crystal & space group & case & functional & remark & result & measured \\
\hline
MgSnZn2O4 & P-42m & - & PBE+D3 & doubtful & electron effective mass 0.41 mₑ & - \\
InScN2 & P4/mmm & - & GGA-PBEsol & doubtful & direction-averaged hole mass m_h (harmonic mean) 0.528 mₑ & - \\
Fe8 Ni3 Pt1 & P-3m1, No. 164 & uniaxial [0001] strain of +1.5% & SCAN & - & computed band gap 0.00 eV & - \\
Fe6 Mn1 Pd1 Pt2 & P4mm, No. 99 & - & GGA-PBE & - & magnetic moment 1.67 μB per atom & - \\
Fe4Co & R-3m & -3.6% biaxial strain in the (0001) plane, other dimensions held & PET-MAD-S 1.6 (machine-learned potential) & - & E_strain 60.93 meV atom⁻¹; average in-plane stress (σ_xx + σ_yy)/2 (tensile > 0) -31.30 GPa & - \\
beta-cobalt metal & - & - & GGA-PBEsol & - & density of states N(E) averaged over approximately E_F ± 0.2 eV 1.141 states/eV per atom; average Fermi velocity 3.750 10⁵ m/s; spin polarisation near the Fermi level -73.99 %; G_H 115.3 GPa; VRH-averaged elastic modulus E 298.9 GPa; elastic modulus C11 333.7 GPa & Young's modulus = 199.7 GPa (β (fcc), 298 K), C11 = 225 GPa (298 K); Co (P63/mmc): shear modulus = 77 GPa (polycrystal, 298 K) \\
SnGe5Te6 & Pm & - & GGA-PBEsol & doubtful: the gap is so narrow that the bands may be inverted & electron effective mass 0.19 mₑ & - \\
Ge3 Sr1 Zn6 Zr1 & P-6, No. 174 & - & PET-MAD-S 1.6 (machine-learned potential) & - & bulk elastic modulus 81 GPa & - \\
MoRu11 & R32 & +0.5% uniaxial strain along [1-100] & PET-OMAD-S (machine-learned potential) & - & E_strain 0.474 meV atom⁻¹; longitudinal stress in uniaxial tension (+) or compression (−) 2.248 GPa & - \\
Ga5 In1 N6 & P4/mmm, No. 123 & at the lattice parameters of Sc5InN6 & GGA-PBEsol & - & avg. NN distance r_NN 2.129 angstrom; average of the 6 shortest interatomic distances from the Ga site 2.234 angstrom & - \\
ordered W0.5Mo0.5S2 & - & 2D sheet & r²SCAN & - & electron affinity 5.82 eV & - \\
α-quartz germanium oxide & - & pressure: 4.5 GPa & PET-OMat-S (machine-learned potential) & - & lowest ω_opt(Γ) (< 0 if imaginary) 117.1 1/cm & - \\
O6 Pb2 Sb1 Sc1 & P4/mmm, No. 123 & P4/mmm ordering, 67% unlike pairs & PET-OMat-S (machine-learned potential) & - & average volume per atom 13.8 A^3/atom & - \\
Sn2SiGe3 & Imm2 & -1% biaxial strain in the (001) plane & RPBE & - & density of states N(E) averaged over approximately E_F ± 0.2 eV 0.041 states/eV per atom & - \\
Ta2NiS5 (tantalum nickel sulfide) & Cmcm, No. 63 & +0.5% equibiaxial strain in (010) & PBE+D3(BJ) & - & a-axis length 3.382 angstrom; b-axis lattice constant 11.95 angstrom; lattice constant c 15.09 angstrom; D_calc 6.327 g/cm³; avg. NN distance r_NN 2.340 angstrom; minimum first-shell coordination distance d_min of S 2.210 angstrom & Ta2NiS5 (orthorhombic, Cmcm): a = 3.415, b = 12.146, c = 15.097 Å (earlier experimental structure determination, on the paper's own axes) \\
Mg5 O6 Zn1 & Cmmm, No. 65 & +0.5% equibiaxial strain in (001) & GGA-PBEsol & - & longest Zn bond length in the first coordination shell 2.151 angstrom; relative change in the (001) interplanar spacing -0.348 % & - \\
ordered BaZr0.5Ti0.5O3 & P4/mmm, No. 123 & - & GGA-PBE & - & average volume per atom 14.0 A^3/atom & - \\
ordered InTe0.5Se0.5 & P6_3mc, No. 186 & - & rev-vdW-DF2 & - & G_H 12.16 GPa; VRH-averaged elastic modulus E 31.01 GPa; elastic modulus C11 52.49 GPa; elastic modulus C12 16.54 GPa; elastic modulus C13 10.95 GPa; elastic modulus C33 32.36 GPa & - \\
ordered Hf0.5Zr0.5S0.75Se1.25 & P3m1, No. 156 & +1% equibiaxial strain in (0001) & PW91 & - & computed minimum direct band gap 0.911 eV & - \\
zinc-blende ZrC & F-43m & - & HSE03 & - & computed minimum direct band gap 0.794 eV & - \\
Ag2 Ge1 In2 S6 & Cc, No. 9 & - & HSEsol & - & computed minimum direct band gap 1.850 eV & band gap = 2.3 eV (monoclinic) \\
ordered Ta0.5Nb0.5P & P-6, No. 174 & - & PET-OMat-S (machine-learned potential) & - & G_H 27.23 GPa; VRH-averaged elastic modulus E 76.73 GPa; elastic modulus C11 162.6 GPa; elastic modulus C12 147.0 GPa; elastic modulus C13 110.8 GPa; elastic modulus C33 200.7 GPa & - \\
FeB-type titanium monosilicide & - & - & PW91 & - & density of states N(E) averaged over approximately E_F ± 0.2 eV 0.316 states/eV per atom & - \\
Bi2YAlO6 & P4/mmm & - & CHGNet 0.3.0 (machine-learned potential) & - & average volume per atom 13.7 A^3/atom & - \\